{"compound": "trigonal Ca3La2Mg4", "space_group": "P-3m1, No. 164", "method": "DFT-r2SCAN", "bulk elastic modulus [GPa]": 28}
{"compound": "triclinic C14H8CuF4N4O4", "space_group": "P-1, No. 2", "method": "r²SCAN+rVV10", "electron effective mass for density of states calculations [m_e]": 8.9, "conduction-band effective DOS at 300 K [cm⁻³]": 6.6e+20, "ΔE to next CB (same spin) [eV]": 1.17, "separation between the spin-up and spin-down conduction band minima [eV]": 1.23, "m_h* [m_e]": 10, "effective hole mass for density of states calculations [m_e]": 9.0}
{"compound": "Y8CN3S3", "space_group": "R-3m", "method": "DFT-r2SCAN", "number of electrons outside the atoms per formula unit": 0.27}
{"compound": "tetragonal Rh3CuIn2", "space_group": "P4/mmm, No. 123", "method": "DFT-r2SCAN", "formation energy [eV/atom]": -0.32}
{"compound": "monoclinic lithium guanidinate", "space_group": "P2_1/c, No. 14", "method": "r²SCAN+rVV10", "average Bader charge of Li [e]": 0.89, "average Bader charge of C [e]": 1.60, "average Bader charge of N [e]": -1.36, "average Bader charge of H [e]": 0.40}
{"compound": "CuC3N3H4Cl", "space_group": "P-1", "method": "r²SCAN+rVV10 shifted to the HSE06 gap", "direct absorption edge (α = 1 μm⁻¹) [eV]": 3.97, "calculated onset energy in excess of the band gap E_g [eV]": 0.20, "direct absorption edge (α = 10 μm⁻¹) [eV]": 4.17, "direct absorption coefficient at 589 nm [per μm]": 0.00, "theoretical maximum power conversion efficiency of a 0.5 μm thick solar cell from direct absorption [%]": 0.1}
{"compound": "Pt2NiIn", "space_group": "P4/mmm", "method": "DFT-r2SCAN", "magnitude of the Ni spin magnetic moment with spin-orbit coupling [Bohr magnetons]": 0.68, "spin contribution to the total magnetic moment with SOC [μB per formula unit]": 0.80}
{"compound": "tetragonal La2Pd4AgSn3", "space_group": "P-4m2, No. 115", "system": "119Sn Mössbauer spectrum", "method": "DFT-r2SCAN", "average isomer shift relative to CaSnO3 or SnO2 [mm/s]": 1.73}
{"compound": "tetragonal YZrRu2", "space_group": "P4/mmm, No. 123", "method": "DFT-r2SCAN", "CIE 1976 lightness": 74, "colour parameter a*": 4, "colour coordinate b*": 5, "chroma C*": 7}
{"compound": "orthorhombic Sc3GaAl", "space_group": "Cmcm, No. 63", "method": "DFT-r2SCAN", "bulk elastic modulus [GPa]": 75}
{"compound": "orthorhombic Ca3Cu9Al2", "space_group": "Immm, No. 71", "method": "DFT-r2SCAN", "imaginary part of the dielectric constant due to interband transitions at 3 eV": 6.2, "imaginary part of the dielectric constant due to interband transitions at 5 eV": 5.2}
{"compound": "Ta5GaAlSn", "space_group": "Fmmm", "method": "DFT-r2SCAN", "Ta–Ta nearest-neighbor distance [Å]": 2.54, "Al–Al nearest-neighbor distance [Å]": 2.58, "shortest Ta–Ga bond length [Å]": 2.67, "shortest Ta–Sn bond length [Å]": 2.83}
{"compound": "tetragonal MgZrTi2C", "space_group": "P4/mmm, No. 123", "method": "DFT-r2SCAN", "principal EFG component V_zz at the C site [×10²¹ V/m²]": 0.12, "η_Q(C)": 0.45}
{"compound": "rhombohedral ordered MnHf0.5Ti0.5O3", "space_group": "R3, No. 146", "method": "r²SCAN+U", "magnetic moment [Bohr magnetons per atom]": 0.00}
{"compound": "NdPO4", "space_group": "P6222", "method": "DFT-r2SCAN", "shear modulus μ [GPa]": 54.5, "Young's modulus [GPa]": 139, "Poisson coefficient": 0.28, "ρ [g/cc]": 4.26, "modulus of hydrostatic compression [GPa]": 105, "universal anisotropy index A^U": 0.35, "experimental value": "NdPO4 (P21/c): Young's modulus = 164 GPa (polycrystal), bulk modulus = 127 GPa (polycrystal); NdPO4 (monazite, P21/c): shear modulus = 61 GPa, density = 5.43 g/cm³ (natural mineral, calculated from cell)"}
{"compound": "monoclinic Sc2Zr3Rh2", "space_group": "C2/m, No. 12", "method": "DFT-r2SCAN", "λ_dip (reflectance) [nm]": 440, "dip reflectance [%]": 46}